WC run on C16 Zr2Fe, (101) surface plane, 10.4 Å thick finished: work function φ = 3.27 eV
HSE06@PBE run on GeSiP2 [Cm] finished: calculated band-gap energy = 0.81 eV
DFT-PBEsol run on MgCuIn4S8 [F-43m] finished: volume = 21.3 Å³/atom
DFT (r2SCAN) run on ScSnGeSbSe2S3 [P3m1] finished: m_e* = 0.67 m0
DFT (r2SCAN) run on InGaAl2Sb4 [Cm], (010) surface plane, 11.0 Å thick (remark: doubtful: it includes the strain energy of another functional's geometry) finished: surface energy per unit area = 0.56 J m-2
MACE-MPA-0+D3(BJ) (machine-learned potential) run on InGaPAs [P1], V(As)^0 center (site 3 of 3), pure-element reservoirs, 24-atom supercell finished: formation energy E_f = 1.82 eV
DFT (r2SCAN) run on W2MoSi6 [Fmmm], (010) surface, 7.9 Å film finished: work function φ = 4.58 eV
DFT-PBEsol run on GeSi2N4 [P21/m], (010) surface plane, 4.4 Å thick finished: calculated band-gap energy = 0.72 eV
DFT (r2SCAN) run on blue gold (AuIn2), (110) surface plane, 4.6 Å thick finished: work function φ = 4.22 eV
DFT-PBE run on WVO4 [Cmmm] finished: volume = 10.8 Å³/atom
PET-MAD-S 1.6 (machine-learned potential) run on Pt4Pd [C2/m], (100) surface plane, 12.0 Å thick finished: surface energy per unit area = 1.88 J m-2
PBE+D3 run on MgZn3S3Se [Cm], (010) surface plane, 9.7 Å thick finished: electron affinity (EA) = 3.24 eV
PBE+D2 run on K [Im-3m], (111) surface, 7.6 Å film finished: calculated band-gap energy = 0.00 eV [experimental value: bulk K (bcc, Im-3m): band gap 0 eV (a metal, no gap)]
DFT (r2SCAN) run on WMo2C3 [P-6m2], N(i)^0 center, supercell size: 24 atoms finished: average DOS within approximately ±0.4 eV of the Fermi level = 0.175 states/eV per atom
DFT (r2SCAN) run on TiNbO4 [P-421m], (100) surface plane, 4.8 Å thick finished: net magnetic moment μ = 0.17 μB/atom
SCAN run on SnSi3 [R3m], P(Si) center (next to 4 Si), 1/21 substitution (remark: doubtful: the moment doesn't fit the electron count, so bands are partly filled on this k-mesh) finished: calculated highest occupied to lowest unoccupied eigenvalue gap = 0.000 eV
DFT (r2SCAN) run on hcp Cu [P63/mmc], (0001) surface, 10.3 Å film finished: work function φ = 4.82 eV [experimental value: Cu (phase not stated): work function 4.65 eV (polycrystal or average over low-index faces)]
DFT (r2SCAN) run on PtPdGeSi [Pmn21], (100) surface plane, 7.1 Å thick (remark: doubtful: it includes the strain energy of another functional's geometry) finished: surface energy per unit area = 1.40 J m-2
DFT-PBEsol run on In2GaAs3 [I-4m2], (100) surface plane, 6.3 Å thick finished: surface energy per unit area = 0.62 J m-2
DFT (r2SCAN) run on LuCu4Al8 [Immm], V(Al)^0 center (14-fold site), supercell size: 26 atoms finished: average DOS within approximately ±0.4 eV of the Fermi level = 0.247 states/eV per atom
PET-OMAD-S+D3(BJ) (machine-learned potential) run on YGaIn4N6 [P-3m1] (remark: doubtful: the cell and its end members may not have kept one structure) finished: mixing energy relative to YIn2N3 and GaIn2N3 in the P-3m1 structure = 22.77 meV/atom
DFT (LDA) run on Ga2AlPAs2 [Pm], neutral P-on-Al antisite (next to 1 As and 3 P), 24-atom cell, from the pure elements (remark: doubtful: it includes the strain energy of another functional's geometry) finished: formation energy E_f = 2.72 eV
DFT-PBE run on W2MoS5Se [Cm], nanosheet, 1-layer-thick film (remark: doubtful) finished: VBM depth below vacuum = 5.78 eV
DFT (LDA) run on CaFCl [P3m1], nanosheet, 1-layer-thick film (remark: doubtful) finished: electron affinity (EA) = 3.27 eV
DFT-PBE run on Ga2Al3As4Sb [R3m], (11-20) surface, 8.2 Å film finished: VBM depth below vacuum = 5.04 eV
DFT-PBEsol run on Sb3GaSe2Te4 [Cm], nanosheet, 1-layer-thick film (remark: doubtful) finished: VBM depth below vacuum = 4.66 eV
PBE0 run on spinel CdCr2Se4 [Fd-3m] finished: calculated largest spacing between adjacent energy levels near the Fermi level = 1.976 eV, calculated highest occupied to lowest unoccupied eigenvalue gap = 1.976 eV, maximum spin magnetic moment on a single atom = 3.197 μ_B [experimental value: band gap 1.32 eV (spinel)]
RPBE run on β-PtI2, (010) surface plane, 12.8 Å thick finished: calculated minimum vertical band gap = 0.577 eV
DFT (LDA) run on MgSn3O4, nanosheet (remark: doubtful) finished: VBM depth below vacuum = 5.58 eV
revTPSS run on Ga2NP [P3m1], Ge(P) center, 1/9 substitution finished: average DOS within approximately ±0.4 eV of the Fermi level = 0.113 states/eV per atom
HSE06@PBE run on BaAg2SnSe4 [I222], (001) surface, 8.6 Å film finished: calculated band-gap energy = 1.83 eV [experimental value: bulk BaAg2SnSe4 (I222): band gap 1.42 eV (298 K, diffuse reflectance)]
DFT-PBE run on hcp Y, (10-10) surface plane, 15.6 Å thick finished: work function φ = 3.29 eV [experimental value: Y (hcp, P63/mmc): work function 3.1 eV (polycrystal)]